{"formula": "Pt₃NiGeSi₃", "sg": "Pm", "case": "P = 5 GPa", "xc": "PBEsol", "volume [Å³ per atom]": 14.1}
{"formula": "niobium tungsten oxide NbWO₅", "sg": "I4mm", "xc": "vdW-DF", "density of states within about 0.2 eV of the Fermi level [states/eV per atom]": 0.293}
{"formula": "Hg3Sb", "sg": "Pmm2", "case": "on the lattice of Ag3Sb", "xc": "LDA", "density of states within about 0.2 eV of the Fermi level [states/eV per atom]": 0.406}
{"formula": "ferroelectric LiTaO₃", "sg": "R3c", "xc": "HSE06@PBE", "calculated band gap [eV]": 5.66, "expt.": "band gap 4.7 eV"}
{"formula": "Cs4CdPb3Br12", "sg": "Im-3m", "xc": "r2SCAN", "mean electron mass [electron masses]": 0.30}
{"formula": "ordered Sn₀.₅Ge₀.₅O", "sg": "P4mm", "xc": "PBE0@PBE", "calculated smallest direct gap [eV]": 3.269}
{"formula": "VTaCSi", "sg": "R3m", "case": "+1.2% biaxial strain in the (0001) plane", "xc": "PBE", "density of states within about 0.2 eV of the Fermi level [states/eV per atom]": 0.876, "mean Fermi velocity [10⁵ m/s]": 3.549, "energy relative to the unstrained cell [meV/atom]": 2.359, "mean in-plane stress, positive in tension [GPa]": 2.686}
{"formula": "ZrSnHf₂Si₄O₁₆", "sg": "Immm", "case": "-1.2% (001) biaxial strain", "xc": "HSE06@PBE", "calculated band gap [eV]": 4.12}
{"formula": "MgCdPI", "sg": "P3m1", "xc": "LDA", "calculated band gap [eV]": 0.33}
{"formula": "SbNbCl8", "sg": "C2/m", "xc": "PBE", "remark": "doubtful: it includes the strain energy of another functional's geometry", "energy of formation [eV per atom]": -0.96}
{"formula": "zirconium chromium nitride ZrCrN₂", "sg": "P3̄m1", "xc": "LDA (VWN)", "remark": "not the ground state", "density of states within about 0.2 eV of the Fermi level [states/eV per atom]": 0.449, "mean Fermi velocity [10⁵ m/s]": 2.523, "spin polarisation near the Fermi level [%]": 33.42, "largest spin moment on one atom [μB]": 2.021}
{"formula": "ordered CdIn₀.₅Al₁.₅O₄", "sg": "Cm", "xc": "MACE-MPA-0 (machine-learned potential)", "shear modulus (Hill average) [GPa]": 46.67, "Young's modulus (Hill average) [GPa]": 127.4}
{"formula": "HfSi₃O₈", "sg": "C2", "xc": "optB88-vdW", "energy of formation [eV per atom]": -3.11}
{"formula": "intermetallic MgMn₆Sn₆", "sg": "P6/mmm", "case": "spin polarisation off", "xc": "PBE", "lattice constant a [Å]": 5.310, "lattice constant c [Å]": 8.870, "density [g/cm³]": 8.174, "mean distance to the nearest neighbour [Å]": 2.705, "expt.": "MgMn6Sn6 (P6/mmm): a = 5.52, c = 9.043 Å (powder XRD)"}
{"formula": "cotunnite-type PbF₂", "case": "+1.2% (001) biaxial strain", "xc": "PBEsol", "longest distance from F to its first shell of neighbours [Å]": 2.621, "strain normal to the (001) plane [%]": -1.001}
{"formula": "ordered Si₀.₅Ge₀.₅", "sg": "Cm", "xc": "MACE-MPA-0 (machine-learned potential)", "remark": "without LO-TO splitting", "top optical phonon [cm⁻¹]": 401, "expt.": "Si0.5Ge0.5 (diamond-type random alloy, Fd-3m): highest zone-centre phonon 490 cm⁻¹ (film, 300 K, Raman scattering)"}
{"formula": "Ga3AlIn2N6", "sg": "P31m", "case": "-3% uniaxial strain along [1-100]", "xc": "HSE06@PBE", "calculated smallest direct gap [eV]": 2.317}
{"formula": "Na₂Cu₂TeO₆", "sg": "C2/m", "xc": "PBEsol", "remark": "doubtful", "hole mass (harmonic mean over directions) [m_e]": 4.880}
{"formula": "hafnium manganese germanide HfMnGe", "sg": "P6̄2m", "case": "+1.5% axial strain along [0001] at fixed cross-section", "xc": "r2SCAN", "net moment [μB per atom]": 0.90}
{"formula": "Hf4In2BO", "sg": "P-3m1", "xc": "PBE", "density of states at the Fermi level [states/eV per atom]": 0.495}
{"formula": "PbCdSeTe", "sg": "P3m1", "xc": "PET-OMat-S (machine-learned potential)", "elastic constant C44 [GPa]": 2.09, "Poisson's ratio (Hill average)": 0.451, "longitudinal speed of sound in a polycrystal [km/s]": 2.532, "transverse speed of sound in a polycrystal [km/s]": 0.757, "elastic Debye temperature [K]": 75.87}
{"formula": "zirconium tin sulfide ZrSn₂S₆", "case": "two-dimensional crystal, same cell size and shape as TiSn₂S₆", "xc": "LDA", "electron affinity [eV]": 5.87}
{"formula": "HfSiC₂", "sg": "P3m1", "case": "same cell size and shape as TiSiC₂", "xc": "rSCAN", "mean electron mass [electron masses]": 0.72}
{"formula": "RhMoAl2", "sg": "P4/mmm", "xc": "PET-OMat-S (machine-learned potential)", "elastic constant C44 [GPa]": 91.42, "Poisson's ratio (Hill average)": 0.323, "longitudinal speed of sound in a polycrystal [km/s]": 6.008, "transverse speed of sound in a polycrystal [km/s]": 3.074, "elastic Debye temperature [K]": 420.8}